Computed values

[LDA] Sc2HfAu in P4/mmm (remark: without LO-TO splitting): ω_max(Γ) = 233 cm-1
[PET-OMAD-S (machine-learned potential)] wurtzite InP in P6_3mc, +3% [11-20]/[0001] shear strain (remark: without LO-TO splitting): ω_max(Γ) = 322 cm-1; vs observed: unstrained InP (zinc blende (B3), F-43m): highest zone-centre phonon 306.9 cm⁻¹ (confocal micro-Raman)
[PET-OMat-S (machine-learned potential)] Ba2NiHg in R3m, cell parameters taken from Ba2NiZn (remark: without LO-TO splitting): ω_max(Γ) = 184 cm-1
[HSEsol] AgSO3 in P2_1/m (remark: doubtful: this method may have relaxed the cell to another structure than the given one; without LO-TO splitting): ω_max(Γ) = 1133 cm-1
[PET-OMat-S (machine-learned potential)] MgPd3Cu2 in P-3m1 (remark: without LO-TO splitting): ω_max(Γ) = 293 cm-1
[r²SCAN] CrB-type NbB in Cmcm, biaxially strained by +3% in the (010) plane (remark: without LO-TO splitting): ω_max(Γ) = 542 cm-1
[PET-OMAD-S (machine-learned potential)] Sc2Zr3N4 in P-3m1 (remark: without LO-TO splitting): ω_max(Γ) = 562 cm-1
[EAM (force field)] Pd3AgCu2 in P-3m1, +1.2% [11-20]/[0001] shear strain (remark: without LO-TO splitting): ω_max(Γ) = 235 cm-1
[r²SCAN] Ca2RuIrGaSi in Pmm2 (remark: without LO-TO splitting): ω_max(Γ) = 358 cm-1
[CHGNet 0.3.0 (machine-learned potential)] SrLu2S2H4 in I4/mmm, uniaxially strained by +0.5% along [100] (remark: without LO-TO splitting): ω_max(Γ) = 1162 cm-1
[optB88-vdW] Pb2Sn2S3Se in R3m (remark: without LO-TO splitting): ω_max(Γ) = 223 cm-1
[r²SCAN] Au3CuCl4 in I-42m, cell parameters taken from Ag3CuCl4 (remark: without LO-TO splitting): ω_max(Γ) = 229 cm-1
[PET-OMAD-S (machine-learned potential)] CrB4 in Immm, biaxially strained by +1.6% in the (001) plane (remark: without LO-TO splitting): ω_max(Γ) = 921 cm-1
[PET-MAD-S 1.6 (machine-learned potential)] Cu2ZnSiS2Te2 in C2, biaxially strained by +1.5% in the (001) plane (remark: without LO-TO splitting): ω_max(Γ) = 428 cm-1
[PBEsol+D3(BJ)] K2CuGaF6 in C2/m (remark: without LO-TO splitting): ω_max(Γ) = 573 cm-1
[r²SCAN] Ga8PAs6Sb in R3m (remark: without LO-TO splitting): ω_max(Γ) = 364 cm-1